Ca1 O6 Pb1 Zr2 in Cmmm, no. 65; WC; mh* (harmonic average over directions) 0.519 m0
L10 NiZn in P4/mmm; PET-MAD-S 1.6 (machine-learned potential) (remark: without LO-TO splitting); highest phonon wavenumber at q = 0 (without LO–TO splitting) 266 cm⁻¹
Hf3 Mg2 O8 in P6_3mc, no. 186; RPBE; calculated band gap Eg 4.67 eV
3R-WS2 in R3m, no. 160; PBE+D3(BJ); G_Hill 48.86 GPa; Young's modulus E in the Hill approximation 117.5 GPa; C11 255.1 GPa; C12 55.00 GPa; C13 15.14 GPa [lab value: WS2 (P63/mmc): Young's modulus = 302.4 GPa (monolayer)]
Ba2 Ga1 O6 Ta1 in P4/mmm, no. 123; revPBE (remark: doubtful); mh* (harmonic average over directions) 1.401 m0
Al1 Ni1 Ti1 in Amm2, no. 38; SCAN (remark: doubtful: it includes the strain energy of another functional's geometry); formation energy from the elements -0.56 eV atom⁻¹
Ti2ZrMoC4 in C2/m; r2SCAN; volume 10.9 Å³ per atom
Ti2NbW3Al10 in P4mm; LDA; volume 14.9 Å³ per atom
Cs2 I6 Pt1 in Fm-3m, no. 225, +0.8% (111) biaxial strain; SevenNet-0 (machine-learned potential); volume 45.2 Å³ per atom [lab value: unstrained Cs2 I6 Pt1 (Fm-3m): volume = 38.59 Å³/atom (diffraction)]
Fe2 Ni1 Pt1 in Pmmm, no. 47, +1.5% (010) biaxial strain; PBEsol; electronic DOS in a window of about ±0.2 eV centered on the Fermi energy 0.658 states/eV per atom; mean magnitude of the group velocity on the Fermi surface 3.907 10⁵ m/s; spin polarisation in the vicinity of the Fermi level -47.45 %; maximum spin magnetic moment on a single atom 2.701 μB; strain energy Es 5.332 meV/atom; half-trace of the in-plane stress tensor (compression negative) 4.340 GPa
In4Al3P3As4 in R3m; r2SCAN (remark: doubtful: it includes the strain energy of another functional's geometry); formation energy from the elements -0.48 eV atom⁻¹
ordered In0.5Ga0.25Al0.25P in Pmm2, no. 25; PBEsol; crystal density 4.118 g/cc; average nearest-neighbor distance ⟨dNN⟩ 2.417 Å; lattice parameter a 4.000 Å; unit-cell parameter b 8.001 Å; lattice constant c 5.673 Å; mean distance between the phosphorus site and the 4 closest atoms 2.454 Å